{"compound": "MgZn2S2Se", "space_group": "I-4m2, #119", "system": "shear strain of +2.25% between the [110] and [001] directions", "method": "DFT (LDA)", "ΔE vs. the undeformed cell [meV atom⁻¹]": 1.077, "shear stress τ [GPa]": 0.747}
{"compound": "La2Cu2GeAl", "space_group": "P-6m2, #187", "system": "constrained to the La2Cu2GeSn lattice", "method": "DFT-PBEsol", "N(E) within ~0.2 eV of EF [states/eV per atom]": 0.905, "direction-averaged Drude plasma frequency [eV]": 2.893, "Drude ħω_p (ab-plane component) [eV]": 3.133, "c-axis unscreened plasma energy [eV]": 2.340, "⟨ρλ⟩ (orientational average) [10⁻¹⁶ Ω m²]": 17.15, "ab-plane ρ × λ [10⁻¹⁶ Ω m²]": 15.96}
{"compound": "Ti3TeSe", "space_group": "Cmcm, #63", "method": "r²SCAN+D3(BJ)", "ρ [g/cc]": 5.718, "average nearest-neighbour interatomic distance [Å]": 2.631, "a-axis length [Å]": 4.817, "cell length b [Å]": 17.48, "length of lattice vector c [Å]": 4.831, "mean separation ⟨d⟩ between tellurium and its 5 closest neighbors [Å]": 2.788}
{"compound": "V4C3", "space_group": "C2/m, #12", "method": "DFT (LDA)", "remark": "doubtful: it includes the strain energy of another functional's geometry", "formation energy per atom [eV per atom]": -0.52}
{"compound": "HfTiZnGa", "space_group": "I-4m2", "method": "DFT-r2SCAN", "formation energy per atom [eV per atom]": -0.36}
{"compound": "ScSbSe3", "space_group": "P21/m, #11", "method": "DFT-r2SCAN", "reciprocal of the direction-averaged inverse hole effective mass [m0]": 0.585}
{"compound": "Pb4HgTeSe4", "space_group": "I4/m, #87", "method": "DFT-HSE06", "N(E) within ~0.2 eV of EF [states/eV per atom]": 0.073}
{"compound": "SnNi3Ge2", "space_group": "P6/mmm, #191", "method": "DFT-r2SCAN", "softest optical mode frequency at q = 0 (negative if unstable) [cm⁻¹]": 70.61}
{"compound": "MgCuF4", "space_group": "P21/c, #14", "method": "DFT-PBEsol", "magnetic moment per atom [μ_B/atom]": 0.17}
{"compound": "VMoSe3Te", "space_group": "P3m1, #156", "method": "r²SCAN+D3(BJ)", "theoretical band gap [eV]": 0.00}
{"compound": "ZrMoSe3Te", "space_group": "P3m1, #156", "method": "r²SCAN+rVV10", "remark": "without LO-TO splitting", "highest Γ-point phonon frequency [cm⁻¹]": 327}
{"compound": "ordered YAgSe1.5S0.5", "space_group": "Cm, #8", "method": "DFT-HSE06", "theoretical direct gap Eg,dir [eV]": 2.726}
{"compound": "GaB3N3P", "space_group": "R3m", "method": "DFT-PBEsol", "formation energy per atom [eV per atom]": -0.51}
{"compound": "HfZrSnS6", "space_group": "Cm", "system": "-1% biaxial strain in the (001) plane", "method": "vdW-DF3-opt1", "theoretical band gap [eV]": 0.60}
{"compound": "vanadium aluminum carbide MAX phase", "system": "-0.5% (11-20) biaxial strain", "method": "DFT-PBEsol", "N(E) within ~0.2 eV of EF [states/eV per atom]": 0.544, "ΔE vs. the undeformed cell [meV atom⁻¹]": 0.748, "mean in-plane stress (negative in compression) [GPa]": -2.104}
{"compound": "CuGaCl4", "space_group": "I-4", "method": "DFT-PBEsol", "CBM effective mass [m0]": 0.50}
{"compound": "Sc4SbTe4", "space_group": "C2/m, #12", "method": "DFT-HSE06", "mean atomic volume [Å³ per atom]": 27.7}
{"compound": "In2GeBi2", "space_group": "C2/m, #12", "system": "constrained to the In2SnBi2 lattice", "method": "DFT-PBEsol", "remark": "doubtful", "N(E) within ~0.2 eV of EF [states/eV per atom]": 0.383}
{"compound": "Y4S2TeSeH4", "space_group": "C2/m", "system": "on the lattice of La4S2TeSeH4", "method": "DFT-r2SCAN", "softest optical mode frequency at q = 0 (negative if unstable) [cm⁻¹]": 69.25, "average ε∞": 7.475, "directionally averaged long-wavelength refractive index": 2.734}
{"compound": "kesterite Cu2ZnSnSe4", "space_group": "I-4", "method": "DFT-r2SCAN", "mean atomic volume [Å³ per atom]": 23.1, "observed": "Cu2ZnSnSe4 (I-42m): volume 22.93 Å³/atom (diffraction)"}
{"compound": "HgBe4S5", "space_group": "I-4m2, #119", "system": "-3% [110] uniaxial strain, lateral dimensions fixed", "method": "DFT-r2SCAN", "remark": "without LO-TO splitting", "highest Γ-point phonon frequency [cm⁻¹]": 660}
{"compound": "ordered Hg0.75Zn0.25S0.5Te0.5", "space_group": "Pmm2, #25", "system": "+1.2% (001) biaxial strain", "method": "Stillinger-Weber (force field)", "mean atomic volume [Å³ per atom]": 27.9}
{"compound": "Cd3Hg3Se2Te4", "space_group": "Cm", "system": "+2.4% uniaxial strain along [010]", "method": "Stillinger-Weber (force field)", "mean atomic volume [Å³ per atom]": 32.0}
{"compound": "YNi2Al", "space_group": "P4/mmm, #123", "method": "PET-OMat-S (machine-learned potential)", "B0 [GPa]": 100}
{"compound": "NaRhO2", "space_group": "R3m", "method": "mBEEF", "formation energy per atom [eV per atom]": -1.40}
{"compound": "SnCd4Se2Te3", "space_group": "R3m, #160", "method": "DFT-PBEsol", "remark": "without LO-TO splitting", "highest Γ-point phonon frequency [cm⁻¹]": 155}
{"compound": "KPtO6I", "space_group": "P312, #149", "method": "DD-RSH-CAM", "theoretical direct gap Eg,dir [eV]": 5.861}
{"compound": "ordered K0.5Na0.5BaBr3", "space_group": "R3, #146", "system": "+1.5% (0001) biaxial strain", "method": "DFT-PBEsol", "remark": "without LO-TO splitting", "highest Γ-point phonon frequency [cm⁻¹]": 130}
{"compound": "ordered TiS0.5Se0.5Te", "space_group": "R3m, #160", "method": "r²SCAN+rVV10", "reciprocal of the direction-averaged inverse hole effective mass [m0]": 1.290}
{"compound": "HfTaIn4", "space_group": "P4/mmm, #123", "system": "-1% (001) biaxial strain", "method": "MACE-MPA-0 (machine-learned potential)", "mean atomic volume [Å³ per atom]": 22.1}
{"compound": "Mg2Hg2Te3Se", "space_group": "Cm", "method": "DFT-HSE06", "theoretical band gap [eV]": 1.27}
{"compound": "CaCoCu2O4", "space_group": "P4/mmm, #123", "method": "PBEsol+SOC", "magnetic moment per atom [μ_B/atom]": 0.19}